Computed values

According to DFT (PBEsol), PtWS4 (P-6m2) (-1% equibiaxial strain in (0001)) has a N(E) within ~0.2 eV of EF of 0.553 states/eV per atom.

According to AM05, La2Pd3IrSn4 (P4mm) has a N(E) within ~0.2 eV of EF of 0.615 states/eV per atom.

At the DFT (PBEsol) level, Be (P63/mmc) shows a N(E) within ~0.2 eV of EF of 0.067 states/eV per atom, a shear modulus (VRH average) of 156.8 GPa, a Hill-averaged Young's modulus of 330.8 GPa, an elastic stiffness c11 of 308.8 GPa, an elastic stiffness c12 of 32.37 GPa and an elastic stiffness c13 of 13.21 GPa. Experimentally, it has a shear modulus of 144.8 GPa, a Young's modulus of 310 GPa (wire), a C11 of 299.4 GPa (hexagonal, single crystal, 75 K), a C12 of 26.8 GPa (single crystal, 300 K) and a C13 of 14 GPa (single crystal, 300 K).

According to DFT-LDA, ReMoP2Cl2 (Cm) (-4.5% equibiaxial strain in (100)) has a N(E) within ~0.2 eV of EF of 0.480 states/eV per atom.

According to DFT (PBEsol), Cu3Se2 (P-421m) (+4.5% shear strain between [001] and [110]) has a N(E) within ~0.2 eV of EF of 0.781 states/eV per atom and a strain-induced change in total energy of 2.264 meV atom⁻¹.

At the DFT (PBEsol) level, Cu3AgCo (I4mm) ((001)-plane biaxial strain: +1.6%, cell clamped out of plane) shows a N(E) within ~0.2 eV of EF of 0.712 states/eV per atom, a spin polarization near EF of -61.19 %, a highest spin moment of any atom of 1.593 μ_B, a strain-induced change in total energy of 6.232 meV atom⁻¹ and an average in-plane stress (tensile positive) of 5.148 GPa.

At the DFT (PBE) level, AgWK2Br6 (Fm-3m) shows a N(E) within ~0.2 eV of EF of 1.193 states/eV per atom.

According to PW91, TlGaOSe (Pmm2) has a N(E) within ~0.2 eV of EF of 0.194 states/eV per atom and a Fermi velocity averaged over the Fermi surface of 8.888 10⁵ m/s.

According to PW91, MnTiCa2O6 (P4/mmm) (remark: not the ground state; doubtful) has a N(E) within ~0.2 eV of EF of 0.068 states/eV per atom and a spin polarization near EF of 85.57 %.

According to DFT (PBE), MnGa2Si (Fm-3m) (remark: not the ground state) has a N(E) within ~0.2 eV of EF of 0.764 states/eV per atom, a Fermi velocity averaged over the Fermi surface of 4.746 10⁵ m/s, a spin polarization near EF of -50.74 % and a highest spin moment of any atom of 3.399 μ_B.

At the r2SCAN meta-GGA level, In2SmLu (Fm-3m) (remark: not the ground state) shows a N(E) within ~0.2 eV of EF of 2.270 states/eV per atom, a Fermi velocity averaged over the Fermi surface of 1.394 10⁵ m/s, a spin polarization near EF of 78.54 % and a highest spin moment of any atom of 5.708 μ_B.

At the PBE+D3(BJ) level, ReMoS4 (P-6m2) shows a N(E) within ~0.2 eV of EF of 0.578 states/eV per atom.